CrGe (P213): calculated and measured properties

Lattice constant a
- experiment: 4.8 Å (FeSi type (B20))
- experiment: 4.798 Å
- calculated, r2SCAN: 4.809 Å

Debye temperature
- experiment: 480 K (single crystal, calorimetric, T^3 term of the specific heat below 10 K)
- calculated, r2SCAN: 422 K